- Al3CoPt2 in P4/mmm: r²SCAN volume per atom 13.3 A^3/atom
- VTi2Si2Ge in Cmmm: optPBE-vdW volume per atom 14.8 A^3/atom
- InCaO6I in P312: PET-MAD-S 1.6 (machine-learned potential) volume per atom 13.7 A^3/atom
- AgAlSeS in P3m1: r2SCAN+SOC volume per atom 19.8 A^3/atom
- MnCeSi in P4/nmm: PBEsol volume per atom 17.9 A^3/atom
- SrPbO2 in Pmmn: r2SCAN+rVV10 volume per atom 20.8 A^3/atom
- CaSnO3 in R-3: LDA volume per atom 13.0 A^3/atom [measured: volume 13.29 Å³/atom (diffraction)]
- AgLiHgSiTe4 in I-4: PBEsol+D3(BJ) volume per atom 29.2 A^3/atom
- strontium monotelluride in P63/mmc, uniaxial [11-20] strain of -1.2%: PET-MAD-S 1.6 (machine-learned potential) volume per atom 37.7 A^3/atom
- Bi3Y4Sb in Cmmm: r²SCAN volume per atom 31.2 A^3/atom
- Ga2TeSe in R3m: PBEsol+D3 volume per atom 26.9 A^3/atom
- CoNi3 in I4/mmm: r2SCAN+rVV10 volume per atom 10.4 A^3/atom
- TiTe2 in P63/mmc: vdW-DF2 volume per atom 31.6 A^3/atom [measured: TiTe2 (P-3m1): volume 26.76 Å³/atom (diffraction)]
- B7P2Bi3Sb2 in R3m: PBEsol volume per atom 17.0 A^3/atom
- In2GaAl2N5 in Cm: PET-MAD-S 1.6 (machine-learned potential) volume per atom 12.5 A^3/atom
- body-centered cubic elemental tantalum, uniaxial [001] strain of +1%: BEEF-vdW volume per atom 18.4 A^3/atom [measured: unstrained Ta (Im-3m): volume 18.06 Å³/atom (diffraction)]
- SnHf2Se6 in P-3m1, +0.5% (0001) biaxial strain: PET-MAD-S 1.6+D3(BJ) (machine-learned potential) volume per atom 25.8 A^3/atom
- orthorhombic tridymite (silicon(IV) oxide) in C2221, +2% (100) biaxial strain: PET-OMAD-S+D3(BJ) (machine-learned potential) volume per atom 15.1 A^3/atom [measured: unstrained SiO2 (C2221): volume 15.08 Å³/atom (diffraction)]
- SnMgPAs in R3m: MACE-MPA-0 (machine-learned potential) volume per atom 27.0 A^3/atom
- 2-manganese tetraphosphide: r²SCAN volume per atom 14.5 A^3/atom [measured: volume 14.61 Å³/atom (diffraction)]
- AlN in F-43m, +2% biaxial strain in the (001) plane: SevenNet-l3i5 (machine-learned potential) volume per atom 10.8 A^3/atom [measured: unstrained AlN (P63mc): volume 10.43 Å³/atom (diffraction)]
- LaHTeSe in Pm: N12-SX volume per atom 27.7 A^3/atom
- Pt3Se8 in R-3: PBEsol volume per atom 19.8 A^3/atom
- Pd2Cl5F3 in Cm, -1.2% (001) biaxial strain: r²SCAN volume per atom 19.1 A^3/atom
- ZnCaBaTe3 in Cmcm: LDA volume per atom 30.2 A^3/atom
- PdRuSc2 in P4/mmm: r²SCAN volume per atom 17.0 A^3/atom
- Ti6SeO5 in P-62m, -1% biaxial strain in the (10-10) plane: CHGNet 0.3.0 (machine-learned potential) volume per atom 11.0 A^3/atom
- Ba2SH2 in I4/mmm: LDA volume per atom 21.1 A^3/atom
- GeSi7 in Pmm2: PBEsol volume per atom 20.4 A^3/atom
- AlIn4Sb5 in R3m: BLYP+D3(BJ) volume per atom 34.0 A^3/atom
- Mo5Ge2Si3 in P4/mmm: rev-vdW-DF2 volume per atom 14.5 A^3/atom
- Sn3S5Se in P31m, +0.75% (0001) biaxial strain: HSE06+D3(BJ) volume per atom 22.5 A^3/atom